RPBE gives ordered In0.75Al0.25P in P-4m2, no. 115 an atomic volume of 25.7 Å³ per atom.

DFT-PBEsol predicts that manganese(II) chromite in I4_1md, no. 109 (biaxially strained by +3% in the (100) plane) has a highest spin moment of any atom of 4.236 Bohr magnetons and a ⟨σ_∥⟩ (tension positive) of 7.821 GPa.

DFT-PBEsol gives MoGeO4 in Cmmm, no. 65 a near-Fermi-level density of states (DOS, window half-width ≈ 0.4 eV) of 0.363 states/eV per atom and a highest spin moment of any atom of 0.786 Bohr magnetons.

DFT-PBEsol predicts that GaVC2 in R3m, no. 160 (lattice parameters set to AlVC2 values) has a direction-averaged hole mass m_h (harmonic mean) of 0.852 m_e.

PET-OMat-S (machine-learned potential) gives Ti2AgCu in P4mm, no. 99 (biaxially strained by +0.75% in the (001) plane) an elastic strain energy of 0.684 meV per atom and a ⟨σ_∥⟩ (tension positive) of 0.944 GPa.

DFT-PBE predicts that InGaAlN3 in P3m1 has a Debye temperature derived from elastic moduli of 545.7 K.

PBE+U gives SrPbCrNbO6 in F-43m, no. 216 a highest spin moment of any atom of 2.806 Bohr magnetons.

DFT-PBE predicts that Sr5Co5In in P-6m2, no. 187 has a highest spin moment of any atom of 1.590 Bohr magnetons.

DFT-PBE gives elpasolite caesium silver bismuth bromide an atomic volume of 37.8 Å³ per atom.

PBE+D3(BJ) gives diantimony tritelluride in R-3m, no. 166 (external pressure of 6 GPa) (remark: without LO-TO splitting) a highest phonon wavenumber at q = 0 (without LO–TO splitting) of 182 cm-1. Experiment gives Sb2Te3 (rhombohedral, R-3m) at ambient pressure a highest zone-centre phonon of 165 cm⁻¹ (Raman spectroscopy).

PET-OMat-S (machine-learned potential) predicts that WMoP2I2 in P-6m2 (remark: doubtful: it includes the strain energy of another functional's geometry) has a ΔH_f of 0.35 eV per atom.

PET-MAD-S 1.6 (machine-learned potential) predicts that Sc3InN4 in C2/m (-3% biaxial strain in the (001) plane) has an atomic volume of 11.2 Å³ per atom.